compound & space group & system & method & remark & theoretical band gap [eV] & observed \\
\hline
ordered Mg$_{0.5}$Zn$_{0.5}$O & P4/mmm, No. 123 & - & PBEsol+SOC & - & 1.57 & Mg0.5Zn0.5O (alloy): band gap = 4.5 eV (film, metastable solid solution) \\
ordered GaTe$_{0.75}$S$_{0.25}$ & Cm, No. 8 & - & rVV10 & - & 0.41 & - \\
ordered W$_{0.5}$Mo$_{0.5}$S$_2$ & Pm, No. 6 & two-dimensional crystal, 1-layer-thick film & PBE+D3(BJ) & - & 1.78 & W0.5Mo0.5S2 (alloy, P63/mmc): optical gap = 1.87 eV (1 layer, reflectance contrast at room temperature) \\
WMoO6 & Pm & sheet, 1 layer & LAK & - & 1.49 & - \\
Sb$_2$Se$_3$ & Pnma, No. 62 & two-dimensional crystal, 1-layer-thick film & HSE & - & 1.32 & bulk Sb2Se3 (orthorhombic, Pnma): band gap = 1.2 eV (0 K, approximate) \\
AlGaO$_3$ & Pmn2$_1$, No. 31 & (1 0 0)-oriented surface, 6.1-Å-thick slab & GGA-PBE & doubtful: the cells may differ in a second way, such as a distortion that only some of them made, so their differences needn't come from the stated change & 2.84 & AlGaO3 (alloy, R-3c): band gap = 6.45 eV (film, XPS energy-loss onset) \\
ordered ZnS$_{0.6}$Se$_{0.4}$ & R3m, No. 160 & (11$\bar{2}$0)-oriented surface, 3.9-Å-thick slab & GGA-PBEsol & - & 2.80 & - \\
lithium-intercalated graphite (LiC$_6$) & - & (10$\bar{1}$0)-oriented surface, 14.9-Å-thick slab & GGA-PBEsol & - & 0.00 & bulk LiC6 (P6/mmm): band gap = 0 eV (a metal, no gap) \\
CdCs$_4$AsP & R3m, No. 160 & - & GGA-PBEsol & - & 0.65 & - \\
zinc-blende InP & - & - & HSE06@PBE & - & 1.33 & band gap = 1.35 eV (cubic (-43m)) \\
ordered In$_{0.5}$Al$_{0.5}$P & P3m1, No. 156 & (11$\bar{2}$0)-oriented surface, 6.0-Å-thick slab & HSE & - & 1.82 & In0.5Al0.5P (alloy, F-43m): smallest direct gap = 2.69 eV (film, 5 K) \\
Fe4Co & C2/c & - & r²SCAN & - & 0.00 & - \\
BiInCs$_2$Br$_4$Cl$_2$ & I4/mmm, No. 139 & - & HSE & - & 1.38 & - \\
W$_6$Ta & C2/m, No. 12 & - & r²SCAN & - & 0.00 & - \\
zinc-blende CdTe & F-43m & - & rSCAN & - & 1.02 & band gap = 1.5 eV (zinc blende) \\
SnSiTe & P4/nmm, No. 129 & two-dimensional crystal, 1-layer-thick film & LDA & - & 0.00 & - \\
Bi$_3$SbTe$_6$ & Pm, No. 6 & two-dimensional crystal, N = 2 layers & PBEsol+D3(BJ) & - & 0.46 & - \\
ordered In$_{0.5}$Al$_{0.125}$Ga$_{0.375}$S$_{0.375}$Se$_{0.625}$ & Pm, No. 6 & - & PBE+D3(BJ) & - & 0.75 & - \\
LaOF & F$\bar{4}$3m, No. 216 & (1 1 0)-oriented surface, 4.1-Å-thick slab & HSE06@PBE & - & 5.53 & - \\
Ti$_2$MgO$_4$ & Cmcm, No. 63 & - & GGA-PBE & - & 0.00 & - \\
NbO & Pm$\bar{3}$m, No. 221 & (1 1 0)-oriented surface, 16.8-Å-thick slab & r²SCAN & - & 0.00 & bulk NbO (Pm-3m): band gap = 0 eV (a metal, no gap) \\
3R-MoSe2 & R3m & - & rVV10 & - & 0.68 & MoSe2 (R3m): optical gap = 1.54 eV (nanostructure, 1 layer, photoluminescence) \\
InBiSe$_3$ & R3m, No. 160 & two-dimensional crystal, 1-layer-thick film & HSE06@PBE & - & 1.80 & InBiSe3 (alloy, R-3m): band gap = 0.85 eV (film, optical) \\
Na4H3F & Pm-3m & - & GW (G0W0 from PBE) & - & 6.56 & - \\